In3P2As (Imm2, orthorhombic) by PET-OMat-S (machine-learned potential) => bulk elastic modulus 54 GPa
orthorhombic SnF2, [100] axis strained uniaxially by +1% by DFT-LDA => calculated bandgap 3.23 eV
Ti2VPtAl4 (Pmmm, orthorhombic), pressure: 4 GPa by r²SCAN+rVV10 (remark: doubtful) => D(E) averaged from about 0.2 eV below to about 0.2 eV above EF 0.458 states/eV per atom, spin polarisation near the Fermi level 52.08 %, largest single-site spin moment (m_max) 1.190 μB
GeSi11 (P-4m2, tetragonal), biaxially strained by +2.4% in the (001) plane by DFT-LDA => volume 20.3 Å³ per atom
Pd2AgBi (Fm-3m, cubic) by DFT (PBE) => volume 18.6 Å³ per atom
SrCu2B2O6 (I4/mcm, tetragonal) by WC (remark: not the ground state) => largest single-site spin moment (m_max) 0.011 μB
Al4P3 (R-3m, rhombohedral) by DFT-LDA => volume 16.4 Å³ per atom
WCo (R-3m, rhombohedral) by SevenNet-l3i5 (machine-learned potential) => volume 13.4 Å³ per atom
Cu2InAl3 (Fmm2, orthorhombic) by DFT (PBEsol) => cell length a 4.962 Å, unit-cell parameter b 8.764 Å, c 8.667 Å, D_calc 5.689 g/cc, nearest-neighbor distance averaged over all atoms 2.566 Å, shortest In nearest-neighbour distance 2.683 Å
GeSi3O8 (C2, monoclinic), biaxially strained by +0.5% in the (001) plane by DFT (PBE) => cell length a 7.242 Å, unit-cell parameter b 7.239 Å, c 7.105 Å, D_calc 2.540 g/cc, nearest-neighbor distance averaged over all atoms 1.639 Å, shortest Ge nearest-neighbour distance 1.753 Å
IrCu (P4/mmm, tetragonal) by DFT-LDA => volume 12.5 Å³ per atom
α-BeI2 (Ibam) by MACE-MPA-0+D3(BJ) (machine-learned potential) => frequency of the lowest Γ-point optical mode (negative values denote imaginary frequencies) 48.98 cm-1
In3Ga2AlAs6 (C222, orthorhombic) by DFT (PBEsol) => elastic-constant Debye temperature TD 281.4 K
ZrTiBr3Cl3 (P31m, trigonal), under biaxial strain of +1% in the (0001) plane, other dimensions fixed by vdW-DF-C09 => D(E) averaged from about 0.2 eV below to about 0.2 eV above EF 0.499 states/eV per atom, spin polarisation near the Fermi level 77.96 %, largest single-site spin moment (m_max) 0.343 μB, strain energy 0.802 meV per atom, half-trace of the in-plane stress tensor (compression negative) 0.462 GPa
Au5Sn (R32, rhombohedral) by DFT (PBEsol) => D(E) averaged from about 0.2 eV below to about 0.2 eV above EF 0.257 states/eV per atom
BaSrTi2O6 (Pmm2, orthorhombic), [100] axis strained uniaxially by +2.25% by DFT (PBEsol) (remark: doubtful) => mh* (harmonic average over directions) 1.145 mₑ
MnP-type CrP by DFT (PBEsol) => cell length a 5.288 Å, unit-cell parameter b 3.024 Å, c 5.898 Å, D_calc 5.843 g/cc, nearest-neighbor distance averaged over all atoms 2.286 Å, minimum distance from Cr to any other atom 2.286 Å [measured: a = 5.36, b = 3.11, c = 6.02 Å (on the paper's own axes), density = 5.46 g/cm³ (MnP type, powder, direct density measurement)]
YGaN2 (P3m1, trigonal) by DFT (PBEsol) => electron band mass 0.14 mₑ
pyrargyrite Ag3SbS3, under biaxial strain of +2.4% in the (0001) plane, other dimensions fixed by DFT-LDA => mh* (harmonic average over directions) 0.449 mₑ, strain energy 5.805 meV per atom, half-trace of the in-plane stress tensor (compression negative) 1.794 GPa
Sr2ZrPbO6 (Pmm2, orthorhombic) by SevenNet-0+D3(BJ) (machine-learned potential) (remark: without LO-TO splitting) => top zone-centre optical mode 725 cm-1
FePtPdNi (Pmmm, orthorhombic), under uniaxial strain of +2% in the [010] direction, other dimensions fixed by DFT (PBEsol) => net magnetization 1.17 Bohr magnetons per atom
Al5PAs4 (I-4, tetragonal) by MACE-MPA-0 (machine-learned potential) => frequency of the lowest Γ-point optical mode (negative values denote imaginary frequencies) 117.3 cm-1
Re2AgGa (P4/mmm), at 4 GPa by DFT (PBE) => calculated bandgap 0.00 eV
cubic ZrO2 (Fm-3m, cubic) by AM05 => bulk elastic modulus 251 GPa [measured: ZrO2 (cubic, Fm-3m): bulk modulus = 239 GPa (film, nanostructure, nanocrystalline, 5-10 nm grains, stabilizer-free, derived from indentation, nanoindentation)]
GaAlSb2 (Cm), +3.38% shear strain between [100] and [010] by PBE+D3(BJ) => calculated bandgap 0.00 eV
CsPbI3 (I4/mcm, tetragonal), under uniaxial strain of +3.6% in the [100] direction, other dimensions fixed by rSCAN => mh* (harmonic average over directions) 0.210 mₑ
LaCrGe3 (P63/mmc), +3% biaxial strain in the (11-20) plane by DFT-LDA => D(E) averaged from about 0.2 eV below to about 0.2 eV above EF 0.455 states/eV per atom, spin polarisation near the Fermi level -39.19 %, largest single-site spin moment (m_max) 1.477 μB [measured: unstrained LaCrGe3 (hexagonal perovskite, P63/mmc): ordered moment = 1.4 μB (for Cr, 5 K, neutron powder diffraction)]
Zn2SnGeO6 (R3, rhombohedral), biaxially strained by -1.5% in the (0001) plane by SevenNet-l3i5 (machine-learned potential) => strain energy 5.730 meV per atom, half-trace of the in-plane stress tensor (compression negative) -5.719 GPa
Fe2Pt3Ni3 (P4mm, tetragonal), [001] axis strained uniaxially by +2% by EAM (force field) => strain energy 0.670 meV per atom, uniaxial stress σ (positive in tension) 0.879 GPa
B2 IrAl (Pm-3m) by DFT (PBE) => avg. Fermi velocity vF 3.803 10⁵ m/s, C44 126.7 GPa
1T-HfS2 (P-3m1, trigonal), biaxially strained by +3% in the (0001) plane by r2SCAN meta-GGA (remark: doubtful) => electron band mass 0.76 mₑ
CoPd3Ni2 (C2/m), -4.5% uniaxial strain along [001] by DFT (PBEsol) => net magnetization 0.71 Bohr magnetons per atom